| formula | space group | case | expt. | theory | remark | calculated band gap Eg [eV] |
|---|---|---|---|---|---|---|
| Bi2Ir2O7 | Fd-3m | - | band gap 0 eV (a metal, no gap) | HLE17 | - | 0.00 |
| ScTiO3 | Pmn21 | - | - | r²SCANh | - | 0.76 |
| Na3NO3Se | R3c | - | - | hybrid DFT (HSE06) | - | 4.05 |
| Fe2Co2Si | R-3m | keeping the Fe2Co2Al lattice | - | HSE03 | - | 0.00 |
| CF3I | Cmce | under 1.5 GPa | - | r²SCAN+rVV10 | - | 3.48 |
| ScHfGa4 | F-43m | keeping the ScHfAl4 lattice | - | DFT (r2SCAN) | - | 0.00 |
| WSn3S4Te4 | P-6m2 | keeping the WMo3S4Te4 lattice | - | r²SCAN+rVV10 | - | 0.00 |
| NaAlW2O8 | P-3m1 | - | - | hybrid DFT (HSE06) | - | 6.22 |
| SrMgCu2As2 | P-3m1 | - | - | DFT (r2SCAN) | doubtful: the gap is so narrow that the bands may be crossed or inverted | 0.09 |
| Al4PAsSb2 | Cm | -3% strain applied along the [001] axis | - | RS-DDH | - | 1.40 |
| CHN5O3 | Cc | -2.4% uniaxial strain along [001] | - | mTASK | - | 4.32 |
| Al4P3Bi | I-42m | - | - | DD-RSH-CAM | - | 1.35 |
| KBaI2Br | P4/mmm | under 1.5 GPa | - | DFT-LDA | - | 2.97 |
| Ta2Se | P4/nmm | under biaxial strain of -1% in the (001) plane | unstrained Ta2Se (P4/nmm): band gap 0 eV (a metal, no gap) | HSE06+D3(BJ) | - | 0.00 |
| Al2TaC2 | Immm | under 1.5 GPa | - | hybrid DFT (HSE06) | - | 0.00 |
| C5H4N2O2 | P2_1/m | under 1 GPa | - | HISS | - | 4.92 |
| Mg2RhAl3 | R-3m | under 15 GPa | - | HSE03 | - | 0.00 |
| ScSiS3 | R-3 | - | - | HSE06+D3 | - | 2.09 |
| Ta2WS4Se2 | P3m1 | - | - | r²SCAN+rVV10 | - | 0.00 |
| LuTi2Ir2 | I4/mmm | - | - | DFT (r2SCAN) | - | 0.00 |
| Si6H16O4P2 | P-1 | - | - | HSE06+D3(BJ) | - | 4.52 |
| Ca2Ni4AgBi3 | P-4m2 | - | - | DFT (r2SCAN) | - | 0.00 |
| CuScF4 | P-43m | at 4 GPa | - | DFT (PBEsol) | - | 1.23 |
| LiCu3ZrTe4 | P-43m | - | - | HSE03 | - | 1.98 |
| Zr4Ga2S | C2/m | - | - | mBEEF | - | 0.00 |
| BaPtTeSe6 | P312 | - | - | MS2 | doubtful: the gap is so narrow that the bands may be crossed or inverted | 0.13 |
| CaPdCuGa2 | I-4m2 | - | - | vdW-DF3-opt1 | - | 0.00 |
| Y6ScInN8 | P2/m | biaxially strained by -1.5% in the (100) plane, cell otherwise fixed | - | hybrid DFT (HSE06) | - | 1.42 |
| NaYbSe2 | P63/mmc | - | NaYbSe2 (R-3m): band gap 1.9 eV (optical absorption) | DFT (r2SCAN) | 4f levels left out | 2.31 |
| HfVNi4 | Pmmn | - | - | PBEsol+DMFT | - | 0.00 |
| alpha-As2Te3 | C2/m | - | band gap 1.0 eV (monoclinic, 0 K) | B1WC | - | 0.94 |
| Nb5Cu3 | P4/mmm | keeping the Zr5Cu3 lattice | - | DFT (PBEsol) | - | 0.00 |